Measurements on C2H6Br3InSe (Pnma) find a volume of 17.96 Å³/atom (120 K, diffraction). C2H6Br3InSe (Pnma) was studied in r2SCAN+rVV10, where its volume equals 17.6 Å³/atom.

Within r2SCAN+rVV10, orthorhombic Cs2NaAlSb2 (Ibam) is found to have a volume of 36.4 Å³/atom.

monoclinic Ru4Rh2Pt3 (C2/m) was studied in r2SCAN meta-GGA, where its volume equals 14.1 Å³/atom.

Within r2SCAN meta-GGA, Nb2Co2In (P4/mbm) is found to have a volume of 15.5 Å³/atom.

rhombohedral KAcO2 (R-3m) was studied in r2SCAN meta-GGA, where its volume equals 20.2 Å³/atom.

V4W3Rh (Pmmm) was studied in r2SCAN meta-GGA, where its volume equals 14.2 Å³/atom.

Within r2SCAN+rVV10, PbSn2As2 (R-3m) is found to have a volume of 26.3 Å³/atom.

Within r2SCAN meta-GGA, monoclinic Eu3Al2P4 (C2/c) is found to have a volume of 23.5 Å³/atom.

trigonal SrRhCuH6 (P312) was studied in r2SCAN meta-GGA, where its volume equals 10.3 Å³/atom.

tetragonal Zr2GaSb3 (P-4m2) was studied in r2SCAN meta-GGA, where its volume equals 22.6 Å³/atom.

orthorhombic Hf2NiRh5 (Pbam) was studied in r2SCAN meta-GGA, where its volume equals 14.7 Å³/atom.

Within r2SCAN meta-GGA, orthorhombic YMg6Ag6 (Immm) is found to have a volume of 19.9 Å³/atom.

Within r2SCAN meta-GGA, In3O4F (Cc) is found to have a volume of 13.4 Å³/atom.

Within r2SCAN+U, monoclinic Li3Mg2MoO6 (C2/m) is found to have a volume of 9.3 Å³/atom.

LiZr2(AsO4)3 (R-3c) was studied in r2SCAN meta-GGA, where its volume equals 15.1 Å³/atom.

Within r2SCAN meta-GGA, hexagonal Mg2InN (P63/mmc) is found to have a volume of 17.0 Å³/atom.

Na3CrV2Te6 (C2/m) was studied in r2SCAN+rVV10, where its volume equals 25.8 Å³/atom.

orthorhombic HfZr2CoRh2Al3 (Amm2) was studied in r2SCAN meta-GGA, where its volume equals 16.5 Å³/atom.

Within r2SCAN+rVV10, frolovite (Ca[B(OH)4]2) is found to have a volume of 7.5 Å³/atom.

rhombohedral ZrRu4Ga3 (R-3m) was studied in r2SCAN meta-GGA, where its volume equals 14.4 Å³/atom.

rhombohedral LaZnAsN (R3m) was studied in r2SCAN meta-GGA, where its volume equals 20.8 Å³/atom.

Within r2SCAN+rVV10, monoclinic K3AcPu2Te6 (C2/m) is found to have a volume of 38.0 Å³/atom.

Within r2SCAN meta-GGA, monoclinic BaPbBe2F8 (C2/m) is found to have a volume of 14.8 Å³/atom.

Within r2SCAN meta-GGA, SrLa2Pd4As4 (Pmmm) is found to have a volume of 21.3 Å³/atom.

triclinic C22H14Br2O2 (P-1) was studied in r2SCAN+rVV10, where its volume equals 10.3 Å³/atom.

orthorhombic K5I4Cl (Immm) was studied in r2SCAN+rVV10, where its volume equals 40.4 Å³/atom.

Within r2SCAN meta-GGA, monoclinic Ca6Fe2Sn7 (C2/m) is found to have a volume of 27.1 Å³/atom.

As measured, DyCu(TeO3)2Cl (P21/c) has a volume of 16.48 Å³/atom (293 K, diffraction). Within r2SCAN meta-GGA, DyCu(TeO3)2Cl (P21/c) is found to have a volume of 16.5 Å³/atom.

Within r2SCAN+rVV10, monoclinic Pd2RhTe6 (C2/m) is found to have a volume of 24.6 Å³/atom.

Within r2SCAN meta-GGA, monoclinic CrCmOTe2 (C2/m) is found to have a volume of 21.8 Å³/atom.

Within r2SCAN meta-GGA, Ti6MoBi2 (P-62m) is found to have a volume of 19.1 Å³/atom.

orthorhombic ScMg3Pt3 (Cmmm) was studied in r2SCAN meta-GGA, where its volume equals 18.2 Å³/atom.